Computed values

We ran rev-vdW-DF2 on Pt2Al3 (P-3m1) and found that its electronic density of states near the Fermi level (within about 0.4 eV) is 0.187 states/eV per atom.
We ran MS1 on a neutral Al-on-Ru antisite (next to 4 Al, 9 Cu and 1 Ru) in Ru2Cu7Al3 (P3m1) (36-atom cell) and found that its electronic density of states near the Fermi level (within about 0.4 eV) is 0.427 states/eV per atom.
We ran OFR2 on WPd6Zn (P4/mmm) and found that its electronic density of states near the Fermi level (within about 0.4 eV) is 0.472 states/eV per atom.
When Ba2Pt3AuGa4 (P-4m2) is calculated with r²SCAN, the electronic density of states near the Fermi level (within about 0.4 eV) is 0.513 states/eV per atom.
We ran r²SCAN on neutral antisite copper on the aluminum sublattice (next to 9 Al and 3 Cu) in triclinic Al2CuTi (P1, No. 1) (supercell of 36 atoms) and found that its electronic density of states near the Fermi level (within about 0.4 eV) is 0.634 states/eV per atom.
We ran optB88-vdW on monoclinic AlMoTa2N2 (P2_1/m, No. 11) and found that its electronic density of states near the Fermi level (within about 0.4 eV) is 0.383 states/eV per atom.
We ran HSE on a neutral rubidium vacancy defect in tetragonal NbNaRb2OF5 (I4mm, No. 107) (supercell of 30 atoms) (remark: doubtful: the average over energy may be far from the value at the Fermi level itself, and can even change the other way) and found that its electronic density of states near the Fermi level (within about 0.4 eV) is 0.286 states/eV per atom.
When a neutral magnesium vacancy defect (next to 1 Ir, 3 Mg and 12 Zn) in monoclinic Zn8IrMg3 (Cm, No. 8) (supercell of 36 atoms) is calculated with BLYP, the electronic density of states near the Fermi level (within about 0.4 eV) is 0.218 states/eV per atom.
When tetragonal IrYSi3 (I4mm, No. 107) is calculated with LDA, the electronic density of states near the Fermi level (within about 0.4 eV) is 0.299 states/eV per atom.
We ran GGA-PBEsol on WC-type niobium(III) nitride (remark: doubtful: it relaxed to a cell whose proportions differ from the given one's by over 8%) and found that its electronic density of states near the Fermi level (within about 0.4 eV) is 0.157 states/eV per atom, its Voigt–Reuss–Hill shear modulus is 228.0 GPa, its isotropic Young's modulus in the Voigt–Reuss–Hill (VRH) scheme is 558.6 GPa, its Poisson's ratio ν_H in the Hill approximation is 0.225, its isotropic aggregate V_P is 8.778 km s⁻¹ and its speed of sound (shear waves, polycrystal) is 5.228 km s⁻¹. In the lab, NbN (hexagonal epsilon-NbN, P63/mmc) shows a shear modulus of 200.5 GPa (ceramic, 300 K, ultrasonic interferometry), a Poisson's ratio of 0.272 (ceramic, 300 K, ultrasonic interferometry), a longitudinal speed of sound of 8.77 km/s (ceramic, 300 K, ultrasonic interferometry) and a transverse speed of sound of 4.91 km/s (ceramic, 300 K, ultrasonic interferometry). In the lab, NbN (hexagonal) shows a Young's modulus of 480 GPa.
When a neutral arsenic vacancy defect (site 1 of 2) in triclinic Al2GaN2As (P1, No. 1) (supercell of 24 atoms) is calculated with GGA-PBEsol, the electronic density of states near the Fermi level (within about 0.4 eV) is 0.127 states/eV per atom.
When a neutral Au vacancy (next to 8 Au and 4 Zn) in Au5Ag4Zn4 (P-1) (26-atom cell) is calculated with LDA, the electronic density of states near the Fermi level (within about 0.4 eV) is 0.305 states/eV per atom.
When magnesium substituting for silver (next to 9 Ag and 3 Ru) in trigonal Ag2CoRu (P-3m1, No. 164) (with 25% magnesium) is calculated with r²SCAN, the electronic density of states near the Fermi level (within about 0.4 eV) is 0.678 states/eV per atom, the DOS spin polarization near E_F is -39.64 %, the net spin magnetic moment per cell is 6.253 μB and the maximum spin magnetic moment on a single atom is 1.997 μB.
When copper substituting for platinum in orthorhombic platinum monosilicide (Pnma, No. 62) (with 12.5% copper) is calculated with GGA-PBEsol, the electronic density of states near the Fermi level (within about 0.4 eV) is 0.262 states/eV per atom.
When mercury substituting for zinc in monoclinic ZnPt4Mg3 (C2/m, No. 12) (1-in-4 replacement) is calculated with HSE, the electronic density of states near the Fermi level (within about 0.4 eV) is 0.203 states/eV per atom.
We ran LDA on hcp Al (P63/mmc) and found that its electronic density of states near the Fermi level (within about 0.4 eV) is 0.406 states/eV per atom.